With PBEsol, we obtain for In2BP3 [I-4m2] a volume of 20.1 Å^3/atom.

With r2SCAN, we obtain for fcc Ag ((001)-plane biaxial strain: -1.5%) (remark: doubtful: the k-mesh, or the interpolation on it, may be too coarse) a volume of 17.2 Å^3/atom. Experimentally, unstrained Ag (Fm-3m) has a volume of 16.87 Å³/atom (diffraction).

With PET-OMAD-S (machine-learned potential), we obtain for AuCu3-type ScGa₃ ((111)-plane biaxial strain: -0.75%) a volume of 16.4 Å^3/atom. When unstrained ScGa3 (Pm-3m) is measured, the volume is 17.17 Å³/atom (diffraction).

Calculations on Ta₃NbC₄ [#123] with PBEsol yield a volume of 11.0 Å^3/atom.

Calculations on CsRbBr2 [P4/mmm] with PBEsol yield a volume of 43.6 Å^3/atom.

Calculations on B1 ScAs (pressurized to 10 GPa) with PBE yield a volume of 18.8 Å^3/atom. In experiments on ScAs (Fm-3m) at ambient pressure, the volume is 20.39 Å³/atom (diffraction).

Calculations on γ-CuTi-type ZrAg (pressurized to 12 GPa) with optB88-vdW yield a volume of 18.5 Å^3/atom. Experimentally, ZrAg (P4/nmm) at ambient pressure has a volume of 19.85 Å³/atom (diffraction).

With PET-OMat-S (machine-learned potential), we obtain for LaMgBN [#129] a volume of 15.9 Å^3/atom.

With PBEsol, we obtain for AlPO4 [I-4] a volume of 15.6 Å^3/atom. Experiment gives AlPO4 (P3121) a volume of 12.86 Å³/atom (diffraction).

Calculations on beta-Mg₂Si ((001)-plane biaxial strain: -0.75%) with PBEsol yield a volume of 20.8 Å^3/atom. When unstrained Mg2Si (Fm-3m) is measured, the volume is 21.22 Å³/atom (diffraction).

With PBE, we obtain for hexagonal LiO (pressurized to 4.5 GPa) a volume of 7.8 Å^3/atom. When LiO (P63/mmc) at ambient pressure is measured, the volume is 8.47 Å³/atom (diffraction).

With PBE, we obtain for cubic antiperovskite Sr₃PbO a volume of 28.2 Å^3/atom. As measured, it has a volume of 27.32 Å³/atom (diffraction).

With PET-OMat-S (machine-learned potential), we obtain for antifluorite Li₂Te (pressurized to 4.5 GPa) a volume of 20.1 Å^3/atom. When Li2Te (Fm-3m) at ambient pressure is measured, the volume is 22.93 Å³/atom (diffraction).

Calculations on LiCu₂Ge [#225] with PET-OMAD-S (machine-learned potential) yield a volume of 12.2 Å^3/atom. In experiments on LiCu2Ge (Fm-3m), the volume is 12.78 Å³/atom (diffraction).

With RPBE, we obtain for rocksalt TiN (uniaxially strained by -1% along [111]) a volume of 9.8 Å^3/atom. In experiments on unstrained TiN (Fm-3m), the volume is 9.51 Å³/atom (diffraction).

Calculations on Pb₂HgTe₃ [#164] with PBEsol yield a volume of 31.3 Å^3/atom.

Calculations on B2 TiRu [Pm-3m] with r2SCAN yield a volume of 14.4 Å^3/atom. Experiment gives it a volume of 14.47 Å³/atom (diffraction).

Calculations on MgCd₂S₃ [#156] with PET-OMAD-S (machine-learned potential) yield a volume of 24.0 Å^3/atom.

Calculations on Y₂C [#166] ((0001)-plane biaxial strain: +4.5%) with LDA yield a volume of 23.1 Å^3/atom. As measured, unstrained Y2C (R-3m) has a volume of 22.71 Å³/atom (diffraction).

With PBEsol, we obtain for B2 RuGa ((110)-plane biaxial strain: +1%) a volume of 13.5 Å^3/atom. Measurements on unstrained RuGa (Pm-3m) find a volume of 13.64 Å³/atom (diffraction).

Calculations on CuAl₃ [#166] with PBEsol yield a volume of 14.8 Å^3/atom.

With MEAM (force field), we obtain for B2 PdCu [Pm-3m] (+1.2% biaxial strain in the (001) plane) a volume of 12.7 Å^3/atom. Experiment gives unstrained PdCu (Pm-3m) a volume of 13.34 Å³/atom (diffraction).

With PET-OMAD-S (machine-learned potential), we obtain for fcc Ca [Fm-3m] a volume of 40.5 Å^3/atom. Experimentally, Ca (Fm-3m) has a volume of 43.34 Å³/atom (diffraction).

With GFN1-xTB (tight binding), we obtain for α-Sn a volume of 34.4 Å^3/atom. Measurements on it find a volume of 34.19 Å³/atom (diffraction).

Calculations on VWSi [#216] with LDA yield a volume of 16.2 Å^3/atom.

With PBE, we obtain for AlB2N2P [P3m1] a volume of 9.8 Å^3/atom.

Calculations on rhombohedral Al₄C₃ (uniaxially strained by +2.4% along [0001]) with PET-MAD-S 1.6 (machine-learned potential) yield a volume of 11.7 Å^3/atom. Experimentally, unstrained Al4C3 (R-3m) has a volume of 11.42 Å³/atom (diffraction).

With PET-OMAD-S (machine-learned potential), we obtain for Cs2HF [P4/mmm] a volume of 27.7 Å^3/atom.

With r2SCAN, we obtain for Ca₃GeP [#221] a volume of 30.9 Å^3/atom.

With PET-MAD-S 1.6 (machine-learned potential), we obtain for zincblende GaSb [#216] ((110)-plane biaxial strain: +1%) a volume of 29.3 Å^3/atom.

Calculations on rocksalt CsBr with LDA yield a volume of 44.1 Å^3/atom.

Calculations on HfTi3N4 [Cmmm] with r2SCAN yield a volume of 10.1 Å^3/atom.